{"compound": "CuPt-type In0.5Ga0.5P", "method": "HISS", "calculated bandgap energy Eg from HISS [eV]": 1.86, "calculated HISS minimum direct gap minus fundamental gap [eV]": 0.00, "lab value": "band gap = 1.8 eV (CuPt-ordered, 298 K, spontaneously ordered sample, approximate value)"}
{"compound": "CuBSeS", "space_group": "Cc", "method": "HISS", "calculated bandgap energy Eg from HISS [eV]": 2.79, "calculated HISS minimum direct gap minus fundamental gap [eV]": 0.00}
{"compound": "Cd8SbAsP2I4", "space_group": "P-4", "method": "HISS", "calculated bandgap energy Eg from HISS [eV]": 1.99}
{"compound": "ZnAl2SiN4", "space_group": "I-4", "method": "HISS", "calculated bandgap energy Eg from HISS [eV]": 5.42, "calculated HISS minimum direct gap minus fundamental gap [eV]": 0.17}
{"compound": "GaSi2PO2N4", "space_group": "I-42d", "method": "HISS", "calculated bandgap energy Eg from HISS [eV]": 5.59, "calculated HISS minimum direct gap minus fundamental gap [eV]": 0.65}
{"compound": "NaSbTeO6", "space_group": "P321", "method": "HISS", "calculated bandgap energy Eg from HISS [eV]": 4.37, "calculated HISS minimum direct gap minus fundamental gap [eV]": 0.06}
{"compound": "cubic BAs", "method": "HISS", "calculated bandgap energy Eg from HISS [eV]": 2.16, "calculated HISS minimum direct gap minus fundamental gap [eV]": 2.38, "lab value": "band gap = 1.81 eV (cubic)"}
{"compound": "CuPN2", "space_group": "I-42d", "method": "HISS", "calculated bandgap energy Eg from HISS [eV]": 4.00, "calculated HISS minimum direct gap minus fundamental gap [eV]": 0.39}
{"compound": "spinel MgGa2O4", "space_group": "Fd-3m", "method": "HISS", "calculated bandgap energy Eg from HISS [eV]": 6.21, "calculated HISS minimum direct gap minus fundamental gap [eV]": 0.00}
{"compound": "GaAl2As3", "space_group": "Cmc2_1", "method": "HISS", "calculated bandgap energy Eg from HISS [eV]": 2.31, "calculated HISS minimum direct gap minus fundamental gap [eV]": 0.19}
{"compound": "CuScS2", "space_group": "P6_3mc", "method": "HISS", "calculated bandgap energy Eg from HISS [eV]": 2.29, "calculated HISS minimum direct gap minus fundamental gap [eV]": 0.85, "lab value": "CuScS2 (P3m1): band gap = 2.05 eV (powder, diffuse reflection spectroscopy)"}
{"compound": "Zn2Si2AsP3", "space_group": "C2", "method": "HISS", "calculated bandgap energy Eg from HISS [eV]": 2.19, "calculated HISS minimum direct gap minus fundamental gap [eV]": 0.00}
{"compound": "GeSi3C4", "space_group": "I-42m", "method": "HISS", "calculated bandgap energy Eg from HISS [eV]": 2.86, "calculated HISS minimum direct gap minus fundamental gap [eV]": 0.04}
{"compound": "CuBe2BS4", "space_group": "I-42m", "method": "HISS", "calculated bandgap energy Eg from HISS [eV]": 3.95, "calculated HISS minimum direct gap minus fundamental gap [eV]": 0.03}
{"compound": "ZnAl3GeN5", "space_group": "P1", "method": "HISS", "calculated bandgap energy Eg from HISS [eV]": 5.54, "calculated HISS minimum direct gap minus fundamental gap [eV]": 0.00}
{"compound": "GaAs", "method": "HISS", "calculated bandgap energy Eg from HISS [eV]": 1.73, "calculated HISS minimum direct gap minus fundamental gap [eV]": 0.00, "lab value": "band gap = 1.42 eV (sphalerite, 298 K)"}
{"compound": "ZnAlAsS", "space_group": "R3m", "method": "HISS", "calculated bandgap energy Eg from HISS [eV]": 2.69, "calculated HISS minimum direct gap minus fundamental gap [eV]": 0.00}
{"compound": "Cd2PI", "space_group": "Pna2_1", "method": "HISS", "calculated bandgap energy Eg from HISS [eV]": 2.45, "calculated HISS minimum direct gap minus fundamental gap [eV]": 0.00}
{"compound": "CrBeC2", "space_group": "I-42d", "method": "HISS", "calculated bandgap energy Eg from HISS [eV]": 0.10, "calculated HISS minimum direct gap minus fundamental gap [eV]": 1.12}
{"compound": "monoclinic Ga2O3", "method": "HISS", "calculated bandgap energy Eg from HISS [eV]": 5.34, "calculated HISS minimum direct gap minus fundamental gap [eV]": 0.00, "lab value": "band gap = 4.9 eV (direct)"}
{"compound": "Cd4AsPI2", "space_group": "Pc", "method": "HISS", "calculated bandgap energy Eg from HISS [eV]": 2.15, "calculated HISS minimum direct gap minus fundamental gap [eV]": 0.00}
{"compound": "CdZnAsI", "space_group": "Pna2_1", "method": "HISS", "calculated bandgap energy Eg from HISS [eV]": 2.25, "calculated HISS minimum direct gap minus fundamental gap [eV]": 0.00}
{"compound": "CuZn2AlSe4", "space_group": "I-42m", "method": "HISS", "calculated bandgap energy Eg from HISS [eV]": 2.75, "calculated HISS minimum direct gap minus fundamental gap [eV]": 0.00}
{"compound": "ZnAl3SiN5", "space_group": "Cm", "method": "HISS", "calculated bandgap energy Eg from HISS [eV]": 4.22, "calculated HISS minimum direct gap minus fundamental gap [eV]": 0.05}
{"compound": "ZnAl2SnN4", "space_group": "I-42m", "method": "HISS", "calculated bandgap energy Eg from HISS [eV]": 3.71, "calculated HISS minimum direct gap minus fundamental gap [eV]": 0.00}
{"compound": "calcite-type GaBO3", "method": "HISS", "calculated bandgap energy Eg from HISS [eV]": 7.52, "calculated HISS minimum direct gap minus fundamental gap [eV]": 0.00}